DFT results

orthorhombic AgSbS in Pmn2_1, #31 was studied in DFT-PBEsol (remark: without LO-TO splitting), where its highest zone-center phonon equals 308 cm-1.

Within hybrid DFT (HSE06), orthorhombic BaCaCu4Si4 (barium calcium copper silicide) in Cmmm, #65 (remark: without LO-TO splitting) is found to have a highest zone-center phonon of 365 cm-1.

Ti2Ag in I4/mmm was studied in MACE-MPA-0 (machine-learned potential) (remark: without LO-TO splitting), where its highest zone-center phonon equals 283 cm-1.

cubic Y2AgSi (yttrium silver silicide) in Fm-3m, #225 was studied in DFT (LDA) (remark: without LO-TO splitting), where its highest zone-center phonon equals 233 cm-1.

Within DFT (r2SCAN), orthorhombic In3AlP3As in Amm2, #38 (remark: without LO-TO splitting) is found to have a highest zone-center phonon of 398 cm-1.

monoclinic SrMgYWO6 in Cm, #8 was studied in DFT-PBEsol (remark: without LO-TO splitting), where its highest zone-center phonon equals 767 cm-1.

Within vdW-DF2, tetragonal Ca3AsBrCl2 in P4/mmm, #123 (remark: without LO-TO splitting) is found to have a highest zone-center phonon of 229 cm-1.

Within DFT-PBEsol, monoclinic Rb2CaCd2Te4 (rubidium calcium cadmium telluride) in C2/m, #12 (constrained to the Cs2CaCd2Te4 lattice) (remark: without LO-TO splitting) is found to have a highest zone-center phonon of 185 cm-1.

triclinic KGe2H3O5 in P1, #1 was studied in DFT-PBEsol (remark: without LO-TO splitting), where its highest zone-center phonon equals 3558 cm-1.

rhombohedral KAg2Cu3P2 (potassium silver copper phosphide) in R-3m, #166 was studied in DFT-PBEsol (remark: without LO-TO splitting), where its highest zone-center phonon equals 393 cm-1.

Within DFT-PBEsol, TaRuRhNi in Pmmm (remark: without LO-TO splitting) is found to have a highest zone-center phonon of 241 cm-1.

Within DFT (r2SCAN), Mo4Pt in R-3m (remark: without LO-TO splitting) is found to have a highest zone-center phonon of 238 cm-1.

orthorhombic CrB (chromium boride) in Cmcm, #63 (strained +0.75% in shear between [001] and [010]) was studied in DFT-PBEsol (remark: without LO-TO splitting), where its highest zone-center phonon equals 838 cm-1.

CuGaSe2 in P-4m2 was studied in BEEF-vdW (remark: without LO-TO splitting), where its highest zone-center phonon equals 249 cm-1. As measured, CuGaSe2 (I-42d) has a highest zone-centre phonon of 257 cm⁻¹ (polarised infrared reflectivity).

cubic LiCu2Si (lithium copper silicide) in Fm-3m, #225 was studied in hybrid DFT (HSE06) (remark: without LO-TO splitting), where its highest zone-center phonon equals 428 cm-1.

SnTeS4 in C2/m was studied in r2SCAN+D3(BJ) (remark: without LO-TO splitting), where its highest zone-center phonon equals 329 cm-1.

trigonal BaMgPd2Zn2 intermetallic in P-3m1, #164 (+1% isotropic strain within the (11-20) plane) was studied in DFT-PBEsol (remark: without LO-TO splitting), where its highest zone-center phonon equals 245 cm-1.

Within DFT (r2SCAN), CdZn4Al2 in C2/m (remark: without LO-TO splitting) is found to have a highest zone-center phonon of 432 cm-1.

tetragonal Sr4GeTe5 in I4/mmm, #139 (constrained to the Sr4SnTe5 lattice) was studied in DFT (r2SCAN) (remark: without LO-TO splitting), where its highest zone-center phonon equals 149 cm-1.

orthorhombic TaMoAuPt intermetallic in Pmmm, #47 (constrained to the TaMoRhPt lattice) was studied in PET-OMat-S (machine-learned potential) (remark: without LO-TO splitting), where its highest zone-center phonon equals 210 cm-1.

orthorhombic Y2MnFe3Al4C2 in Fmmm, #69 was studied in MACE-MPA-0 (machine-learned potential) (remark: without LO-TO splitting), where its highest zone-center phonon equals 591 cm-1.

orthorhombic AlGa2NAs2 in Imm2, #44 (uniaxial strain ε = +2.25% along [100]) was studied in DFT (r2SCAN) (remark: without LO-TO splitting), where its highest zone-center phonon equals 461 cm-1.

KInCl2 in R-3m was studied in PET-OMat-S (machine-learned potential) (remark: without LO-TO splitting), where its highest zone-center phonon equals 201 cm-1.

Within DFT-PBEsol, rhombohedral Be5STe4 in R3m, #160 (remark: without LO-TO splitting) is found to have a highest zone-center phonon of 592 cm-1.